When zincblende AlAs in F-43m, no. 216 is calculated with GFN1-xTB (tight binding) (remark: without LO-TO splitting), the ω_max(Γ) is 337 cm-1. Experimentally, it has a highest zone-centre phonon of 363 cm⁻¹ (zinc blende, Raman).
When tetragonal WSi2 in I4/mmm, no. 139 (-2% uniaxial strain along [100]) is calculated with MACE-MPA-0 (machine-learned potential) (remark: without LO-TO splitting), the ω_max(Γ) is 412 cm-1. When WSi2 (I4/mmm) is measured, the highest zone-centre phonon is 450 cm⁻¹ (film, Raman scattering).
We ran DFT-PBEsol on Au4Co in P-1, no. 2 and found that its net magnetization is 0.00 μB/atom.
When rhombohedral SbI3 in R-3 (+1% biaxial strain in the (0001) plane) is calculated with HSE06@PBE, the calculated VBM–CBM gap is 2.56 eV. In experiments on unstrained SbI3 (R-3), the band gap is 2.2 eV.
We ran DFT-PBEsol on Ru3FeNi4 in R-3m, no. 166 and found that its net magnetization is 0.57 μB/atom.
We ran MACE-MPA-0 (machine-learned potential) on Al2LuLaO6 in Imm2, no. 44 and found that its heat of formation is -3.45 eV/atom.
We ran DFT (r2SCAN) on AgCs2SbBr6 in P4/mmm, no. 123 (P4/mmm order with 33% unlike pairs) (remark: doubtful: it includes the strain energy of another functional's geometry) and found that its energy relative to the Fm-3m ordering is 48.56 meV/atom.
We ran PBE+U on V4Pt3O13 in R3m, no. 160 and found that its unit-cell edge length a is 7.073 Å and its lattice parameter c is 19.34 Å.
When CsCl-type RbBr in Pm-3m is calculated with DFT-PBEsol, the volume is 33.8 A^3/atom. In experiments on RbBr (Fm-3m), the volume is 40.65 Å³/atom (diffraction).
When ordered Sc0.5In0.5N in Fd-3m, no. 227 is calculated with MACE-MPA-0+D3(BJ) (machine-learned potential), the heat of formation is -0.97 eV/atom.
We ran DFT-PBEsol on MgZn4O5 in R3m (+0.5% biaxial strain in the (0001) plane) and found that its out-of-plane strain normal to (0001) is -0.412 %.
We ran DFT-PBEsol on BC2N in Pmm2, no. 25 and found that its heat of formation is -0.26 eV/atom.
When ScIn2AlN4 in P3m1 is calculated with DFT (r2SCAN), the softest optical mode frequency at q = 0 (negative if unstable) is 70.12 cm-1.
When normal spinel TiMg2O4 (on the lattice of Fe2TiO4) is calculated with DFT-PBEsol, the calculated E_g (direct) is 4.535 eV.
We ran PET-MAD-S 1.6+D3(BJ) (machine-learned potential) on HfSrLi2Ge2 in P-62m, no. 189 and found that its Voigt–Reuss–Hill shear modulus is 45.69 GPa, its VRH-averaged elastic modulus E is 108.3 GPa, its elastic constant C11 is 104.0 GPa, its elastic constant C12 is 27.06 GPa, its elastic constant C13 is 34.44 GPa and its elastic constant C33 is 119.5 GPa.
We ran DFT-PBEsol on WTa2C3 in Cmcm, no. 63 and found that its unit-cell edge length a is 4.401 Å, its b is 13.25 Å, its lattice parameter c is 4.401 Å, its mass density is 15.05 g/cm3 and its nearest-neighbor distance averaged over all atoms is 2.196 Å.
We ran AM05 on rocksalt HfN in Fm-3m, no. 225 and found that its heat of formation is -1.84 eV/atom. In the lab, it shows a formation enthalpy of -373.6 kJ/mol (298.15 K).
When AlWN2 in P3m1, no. 156 (+3% biaxial strain in the (0001) plane, other dimensions held) is calculated with DFT (r2SCAN), the density of states within about 0.2 eV of the Fermi energy is 0.719 states/eV per atom and the average band velocity magnitude at E_F is 2.240 10⁵ m/s.
We ran PET-OMat-S (machine-learned potential) on Mn3S4 in Fd-3m, no. 227 (remark: not the ground state) and found that its heat of formation is -0.57 eV/atom.
We ran rev-vdW-DF2 on CuSb4AlTe8 in C2/m, no. 12 (-1% uniaxial strain along [010]) and found that its volume is 29.5 A^3/atom.
When Na2Cu2TeO6 in C2/m (+1.5% uniaxial strain along [001]) is calculated with DFT (r2SCAN), the maximum local spin moment is 0.649 μB.
When gamma-MgH2 in Pbcn (started as Pbcn) is calculated with DFT (r2SCAN), the heat of formation is -0.26 eV/atom. Experimentally, MgH2 (P42/mnm) has a formation enthalpy of -0.26 eV/atom (298.15 K).
We ran DFT (r2SCAN) on Cd4Mg2S3Se3 in P3m1, no. 156 (at 8 GPa) and found that its volume is 23.4 A^3/atom.
We ran DFT (r2SCAN) on Ti2Ta3C5 in C2/m, no. 12 (+0.75% uniaxial strain along [010]) and found that its volume is 10.8 A^3/atom.
When ordered Mg0.5Zn0.5O in Pmn21, no. 31 is calculated with DFT-PBEsol, the calculated E_g (direct) is 1.480 eV. As measured, Mg0.5Zn0.5O (alloy, P63mc) has a band gap of 4.5 eV (film).
We ran CHGNet 0.3.0 (machine-learned potential) on Co2PdFe in I4/mmm, no. 139 (+2.4% biaxial strain in the (001) plane) and found that its strain energy E_s is 1.043 meV/atom and its mean biaxial stress (tension positive) is 0.591 GPa.
When IrCo2Ni in P-6m2 (on the lattice of FeCo2Ni) is calculated with WC, the density of states within about 0.2 eV of the Fermi energy is 1.189 states/eV per atom, the average band velocity magnitude at E_F is 2.965 10⁵ m/s, the spin polarization ratio near the Fermi energy is -23.55 % and the maximum local spin moment is 1.682 μB.
We ran HSE06@PBE on Hf3ZrO8 in P-4m2 (-3% biaxial strain in the (001) plane) and found that its calculated E_g (direct) is 6.395 eV.
We ran rigid-ion Morse (force field) on MgGeO3 in R32 and found that its Voigt–Reuss–Hill shear modulus is 96.54 GPa, its VRH-averaged elastic modulus E is 249.0 GPa, its elastic constant C11 is 326.5 GPa, its elastic constant C12 is 139.2 GPa, its elastic constant C13 is 110.8 GPa and its elastic constant C33 is 401.5 GPa.
We ran HSE06@PBE on CdMg5O6 in C2/m, no. 12 and found that its calculated VBM–CBM gap is 4.55 eV.
We ran PET-OMAD-S (machine-learned potential) on GeSi13 in R3m (-2% biaxial strain in the (0001) plane) and found that its volume is 19.6 A^3/atom.
When HfSTe in P63mc, no. 186 is calculated with DFT-PBE (remark: doubtful), the density of states within about 0.2 eV of the Fermi energy is 0.276 states/eV per atom.